## FH3MgZn (Cm)
PET-MAD-S 1.6 (machine-learned potential) results
mean atomic volume: 9.9 Å³ per atom

## As2S3Y4 (P-6m2)
GGA-PBEsol results
mean atomic volume: 24.6 Å³ per atom

## Na2Zn (I4/mcm)
GGA-PBE results
mean atomic volume: 27.4 Å³ per atom

## SnCN2H5Br3 (Amm2)
PBEsol+D3 results
mean atomic volume: 16.4 Å³ per atom

## Nb3O8Ta (Pmmm)
GGA-PBEsol results
mean atomic volume: 11.7 Å³ per atom

## O3PbSn2 (P2_1/m)
MACE-MPA-0 (machine-learned potential) results
mean atomic volume: 20.2 Å³ per atom

## NaAg3Li4S4 (P-43m)
PBE+D3(BJ) results
mean atomic volume: 17.4 Å³ per atom

## MoO6W (P4/mmm)
GGA-PBE results
mean atomic volume: 14.0 Å³ per atom

## CdTe2Zn (P3m1)
bond-order (force field) results
mean atomic volume: 30.7 Å³ per atom

## AlGaN3Y (Cm)
r²SCAN results
mean atomic volume: 12.8 Å³ per atom

## Bi3SbTe6 (Cm)
PET-OMAD-S+D3(BJ) (machine-learned potential) results
mean atomic volume: 31.1 Å³ per atom

## TaNb3N4O4 (Cm)
GGA-PBEsol results
mean atomic volume: 13.5 Å³ per atom

## AlAs2Ga2P (P3m1)
GGA-PBE results
mean atomic volume: 22.7 Å³ per atom

## GaAl2PAs2 (P3m1)
PET-MAD-S 1.6 (machine-learned potential) results
mean atomic volume: 22.0 Å³ per atom

## Al4As5Ga (Cm)
r²SCAN results
mean atomic volume: 22.8 Å³ per atom

## 4H-metallic silver (P6_3/mmc)
EAM (force field) results
mean atomic volume: 17.1 Å³ per atom
experimental value: volume = 18.04 Å³/atom (diffraction)